Simulation summary

With DFT-LDA, we obtain for the (110) surface of stishovite (SiO2) in P42/mnm (9.0 Å film) an ionization potential of 8.06 eV. Measurements on SiO2 (amorphous) find an ionisation energy of 9.4 eV.
Calculations on the (100) surface of Sr2HfZrO6 in I4/m (8.6 Å film) with optB88-vdW yield an ionization potential of 5.87 eV.
With HSE06+D3(BJ), we obtain for the (010) surface of In2GaAsSb2 in Imm2 (6.6 Å film) an ionization potential of 4.97 eV.
Calculations on the (110) surface of AlSb in F-43m (8.7 Å film) with DFT (PBEsol) yield an ionization potential of 4.90 eV. Experimentally, the (110) surface of AlSb (F-43m) has an ionisation energy of 5.22 eV ((110) face).
With PBE0@PBE, we obtain for a free-standing 2D crystal of ordered W0.5Mo0.5O3 in Pm (1 layer) (remark: doubtful) an ionization potential of 9.71 eV.
Calculations on a (010) slab of SnSi5 in Imm2 (17.8 Å film, hydrogen-capped) with LAK yield an ionization potential of 4.50 eV.
Calculations on a (110) slab of rock-salt strontium telluride (14.0 Å film) with HSE06@PBE yield an ionization potential of 4.62 eV.
With DFT (PBE), we obtain for a (10-10) slab of hexagonal InGaO3 in P63/mmc (5.8 Å film) an ionization potential of 6.23 eV.
With HSEsol, we obtain for a Si dopant on a B site (SiB) in a sheet of boron nitride (6.25% Si) (remark: doubtful) an ionization potential of 5.19 eV.
With DFT-LDA, we obtain for a (11-20) slab of copper gallium sulfide in P3m1 (3.7 Å film) an ionization potential of 5.82 eV.
Calculations on a (11-20) slab of ordered ZnS0.6Se0.4 in R3m (5.9 Å film) with DFT (PBE) yield an ionization potential of 6.03 eV.
Calculations on a free-standing 2D crystal of WSSe in R3m (1 layer) with DFT-LDA (remark: doubtful) yield an ionization potential of 6.02 eV.
Calculations on a (111) slab of carbon in Fd-3m (16.4 Å film, hydrogen-capped) with DFT (PBE) yield an ionization potential of 3.58 eV.
Calculations on a (010) slab of Al2GeSiO7 in Cm (3.9 Å film) with HSE06@PBE yield an ionization potential of 7.09 eV.
Calculations on a free-standing 2D crystal of GeBi2Te4 in R-3m (2 layers) with DFT-LDA yield an ionization potential of 4.91 eV.
With r²SCAN+rVV10, we obtain for a (110) slab of zinc-blende indium antimonide (9.4 Å film) an ionization potential of 4.82 eV. When it is measured, the ionisation energy is 4.77 eV (single crystal, (110) face, photoelectric threshold).